{"compound": "AlGa₂InNP₃", "space_group": "Pmm2", "method": "DFT (PBEsol)", "atomic volume [Å³ per atom]": 18.4}
{"compound": "Rh₂TiZn", "space_group": "Fm-3m", "method": "PET-OMAD-S (machine-learned potential)", "atomic volume [Å³ per atom]": 13.6}
{"compound": "L12 GePt₃", "method": "OFR2", "atomic volume [Å³ per atom]": 15.1}
{"compound": "AlNbNiRu", "space_group": "I-4m2", "system": "at a pressure of 2 GPa", "method": "DFT (PBEsol)", "atomic volume [Å³ per atom]": 13.7}
{"compound": "Heusler Co₂GaTi", "system": "(001)-plane biaxial strain: +1.5%", "method": "SevenNet-l3i5 (machine-learned potential)", "atomic volume [Å³ per atom]": 12.5, "lab value": "unstrained Co2GaTi (Fm-3m): volume = 12.47 Å³/atom (diffraction)"}
{"compound": "Al₂AsB₃P₄", "space_group": "R3m", "method": "r²SCAN+D3(BJ)", "atomic volume [Å³ per atom]": 15.3}
{"compound": "Cl₆Cs₂NaRh", "space_group": "Fm-3m", "method": "TM", "atomic volume [Å³ per atom]": 26.4}
{"compound": "MoPt5", "space_group": "P-62m", "method": "DFT (LDA)", "atomic volume [Å³ per atom]": 14.8}